DFT results

| compound | space group | system | functional | remark | ω_max(Γ) [cm⁻¹] | observed |
|---|---|---|---|---|---|---|
| YAgGe | P63mc, No. 186 | - | DFT-r2SCAN | without LO-TO splitting | 199 | - |
| TiNb2Ru | F-43m, No. 216 | at a pressure of 9 GPa | DFT-PBEsol | without LO-TO splitting | 284 | - |
| In2AlN3 | P3m1, No. 156 | -3% (0001) biaxial strain | DFT-PBEsol | without LO-TO splitting | 762 | - |
| ordered AlP0.25As0.75 | R3m, No. 160 | -1% (0001) biaxial strain | DFT-r2SCAN | without LO-TO splitting | 446 | - |
| In6N3S2O | C2/m, No. 12 | - | SevenNet-l3i5 (machine-learned potential) | without LO-TO splitting | 364 | - |
| CoAsS | P213, No. 198 | - | DFT-r2SCAN | without LO-TO splitting | 401 | - |
| chalcopyrite CuAlS2 | - | +2% uniaxial deformation along [001] | r2SCAN+D3(BJ) | without LO-TO splitting | 451 | unstrained CuAlS2 (I-42d): highest zone-centre phonon 446 cm⁻¹ (single crystal, 300 K, Raman scattering) |
| GeGaAsS | P3m1, No. 156 | - | PET-OMAD-S+D3(BJ) (machine-learned potential) | without LO-TO splitting | 330 | - |
| VRuCo2 | P4/mmm, No. 123 | - | optB88-vdW | without LO-TO splitting | 234 | - |
| In3BN3P | P3m1, No. 156 | +1% (11-20) biaxial strain | MACE-MPA-0 (machine-learned potential) | without LO-TO splitting | 737 | - |
| ZrCo2As2 | I4/mmm | - | MACE-MPA-0 (machine-learned potential) | without LO-TO splitting | 286 | - |
| RbHgAlF6 | P312, No. 149 | - | DFT-HSE06 | without LO-TO splitting | 553 | - |